Simulation summary

compound	space group	experiment	method	remark	calculated bandgap [eV]
Ba1 F6 Sn1	R-3, rhombohedral	-	DFT-HSE06	-	7.85
N3 Sb1 Th3	P4_2/mnm, tetragonal	-	DFT-HSE06	-	1.05
In2Se5	P212121	-	DFT-HSE06	-	1.91
ZnMoTeO6	P21212	-	DFT-HSE06	-	4.16
Ba6ZrO8	Fm-3m	-	DFT-HSE06	-	4.00
C20 N40 Sn1 Zn19	P1, triclinic	-	DFT-r2SCAN	-	3.37
Fe1 Ga2 Ni15 Sb2	R-3m, rhombohedral	-	DFT-r2SCAN	-	0.00
Dy1 O4 V1	I4_1/amd, tetragonal	band gap = 3.65 eV (powder, diffuse reflectance)	DFT-r2SCAN	4f levels left out	3.34